formula; symmetry; system; observed; theory; remark; result
Cs5Bi2; R-3m; (10-11) surface; -; r2SCAN; perhaps lowered by a distortion; γ_surf 0.16 J/m2
Sn5Se6; No. 12; -; -; the Boltzmann equation for a metal (on r²SCAN's electron-phonon coupling, with PBEsol's spin-orbit correction); -; "electron λ_mfp (300 K, r2SCAN, any SOC correction applied) 2.5 nm; intrinsic (phonon-limited) resistivity ρe-ph at T = 300 K (r²SCAN plus SOC correction, if any) 152.45 μΩ cm; line resistivity at 8 nm linewidth and 300 K (square cross-section, r2SCAN with any spin-orbit coupling correction) 165.8 μΩ cm; Drude relaxation time at 300 K (r2SCAN, with any spin-orbit correction) 4.5 fs; ρ_max/ρ_min over crystal directions 1.48; electrical resistivity due to phonon scattering at 300 K along the least resistive direction 125.32 μΩ cm"
HgPb2Sb2; No. 139; -; -; r²SCAN+rVV10; -; atomic volume 34.9 Å³/atom
CdIn2S4; No. 227; -; -; r2SCAN; -; "largest principal value of the r2SCAN BTE lattice thermal conductivity tensor at 300 K 5.84 W/(m·K); lattice thermal conductivity enhancement on isotopic purification at 300 K (r2SCAN) 0.52 %"
stannite-type Cu2MgSnS4; -; -; -; AMSET without the carriers' screening of phonons (r²SCAN's bands fitted to HSE06's, with spin-orbit coupling); -; "polar optical phonon (POP) fraction of intrinsic electron scattering at 600 K 93 %; ratio of the maximum n-type power factor along the best axis to the worst-axis power factor at the same carrier concentration (AMSET, 600 K) 1.1; (S²σ)_max along the best-performing axis (n-type, T = 600 K, AMSET) 6.3 μW/(cm K²); AMSET n-type conductivity at 600 K for n = 10¹⁹ cm⁻³ 135 S/cm; electron drift mobility μ computed using AMSET at a carrier density of 10¹⁹ cm⁻³ and 600 K 84 cm2/V·s"
Li2ZnGeS4; No. 82; -; -; HSE06, of the electrons alone, at long wavelengths; -; "birefringence Δn 0.066; RI 2.107"
GaAlSb2; No. 115; -; -; r²SCAN, averaged at 300 K, over all directions; -; avg. mh* 0.34 m₀
Fe(SO4)F; No. 15; -; ordered moment = 4.32 μB (for Fe, 2 K, neutron powder diffraction); r²SCAN+U; -; "max. atomic moment 4.04 μ_B; saturation magnetization 0.00 T; energy by which FM order is favored over the best competing order -62 meV per magnetic atom"